[PBE] Ge6S5Se [No. 12]: mass density = 4.575 g cm⁻³, ⟨d_NN⟩ = 2.710 Å, cell parameter a = 12.22 Å, b lattice parameter = 5.469 Å, unit-cell parameter c = 7.728 Å, conventional-cell β = 108.4 degrees
[rev-vdW-DF2] Cd4S2SeTe [No. 99]: mass density = 6.159 g cm⁻³, ⟨d_NN⟩ = 2.661 Å, cell parameter a = 3.897 Å, unit-cell parameter c = 12.79 Å, mean first-shell distance ⟨R⟩ for the Cd site = 2.721 Å
[PBE] Zr3WO8 [No. 1]: mass density = 6.964 g cm⁻³, ⟨d_NN⟩ = 2.067 Å, cell parameter a = 5.125 Å, b lattice parameter = 5.185 Å, unit-cell parameter c = 5.348 Å, mean bond length between the Zr site and its 7 nearest neighbours = 2.172 Å
[rev-vdW-DF2] GeSe [No. 63]: mass density = 5.482 g cm⁻³, ⟨d_NN⟩ = 2.529 Å, cell parameter a = 4.018 Å, b lattice parameter = 11.28 Å, unit-cell parameter c = 4.052 Å, mean bond length between the Ge site and its 5 nearest neighbours = 2.788 Å [observed: GeSe (orthorhombic, Pnma): density = 5.529 g/cm³]
[PBEsol] Zr6CAs5 [C2/m]: mass density = 6.929 g cm⁻³, ⟨d_NN⟩ = 2.484 Å, cell parameter a = 6.522 Å, b lattice parameter = 11.22 Å, unit-cell parameter c = 6.481 Å, conventional-cell β = 109.3 degrees
[PBE] ordered CdTe0.5S0.5 [No. 123]: mass density = 6.387 g cm⁻³, ⟨d_NN⟩ = 2.923 Å, cell parameter a = 4.133 Å, unit-cell parameter c = 5.851 Å, mean bond length between the Cd site and its 6 nearest neighbours = 2.924 Å
[r2SCAN] Mg3Cd2Zn3Te8 [No. 35]: mass density = 4.903 g cm⁻³, ⟨d_NN⟩ = 2.724 Å, cell parameter a = 8.964 Å, b lattice parameter = 8.966 Å, unit-cell parameter c = 12.77 Å, mean bond length between the Te site and its 4 nearest neighbours = 2.753 Å
[LDA] ZnSc2O4 [No. 227]: mass density = 4.546 g cm⁻³, ⟨d_NN⟩ = 2.018 Å, cell parameter a = 8.621 Å, mean bond length between the Sc site and its 6 nearest neighbours = 2.086 Å
[PBE] RhCo [No. 166]: mass density = 10.45 g cm⁻³, ⟨d_NN⟩ = 2.614 Å, cell parameter a = 2.646 Å, unit-cell parameter c = 12.73 Å, minimum pair distance r_min around Rh sites = 2.614 Å
[PBE] Ru2PtNi [No. 65]: mass density = 13.86 g cm⁻³, ⟨d_NN⟩ = 2.648 Å, cell parameter a = 5.297 Å, b lattice parameter = 7.698 Å, unit-cell parameter c = 2.679 Å, mean bond length between the Ru site and its 12 nearest neighbours = 2.683 Å
[PBE] TiTa [P4/mmm]: mass density = 10.59 g cm⁻³, ⟨d_NN⟩ = 2.798 Å, cell parameter a = 2.798 Å, unit-cell parameter c = 4.586 Å, mean bond length between the Ti site and its 12 nearest neighbours = 2.951 Å
[PBE] HfV3O8 [No. 25]: mass density = 5.061 g cm⁻³, ⟨d_NN⟩ = 1.869 Å, cell parameter a = 3.827 Å, b lattice parameter = 6.108 Å, unit-cell parameter c = 6.447 Å, mean bond length between the V site and its 4 nearest neighbours = 1.892 Å
[PBEsol] Ir4PtNi2Al [R-3m]: mass density = 17.33 g cm⁻³, ⟨d_NN⟩ = 2.513 Å, cell parameter a = 4.212 Å, unit-cell parameter c = 20.74 Å, mean bond length between the Ir site and its 14 nearest neighbours = 2.758 Å
[PBEsol] BaFe2SnO6 [No. 146]: mass density = 6.348 g cm⁻³, ⟨d_NN⟩ = 2.016 Å, cell parameter a = 5.424 Å, unit-cell parameter c = 14.28 Å, mean bond length between the Sn site and its 6 nearest neighbours = 2.112 Å
[PBEsol] La2Pd2Cd [No. 127]: mass density = 8.440 g cm⁻³, ⟨d_NN⟩ = 2.902 Å, cell parameter a = 7.749 Å, unit-cell parameter c = 3.952 Å, mean bond length between the Cd site and its 14 nearest neighbours = 3.422 Å
[PBEsol] α-NaMnO2 [No. 12]: mass density = 4.257 g cm⁻³, ⟨d_NN⟩ = 2.022 Å, cell parameter a = 5.690 Å, b lattice parameter = 2.842 Å, unit-cell parameter c = 5.781 Å, conventional-cell β = 113.5 degrees [observed: a = 5.672, b = 2.856, c = 5.807 Å (powder X-ray diffraction, on the paper's own axes); NaMnO2 (β, Pmmn): density = 4.2 g/cm³]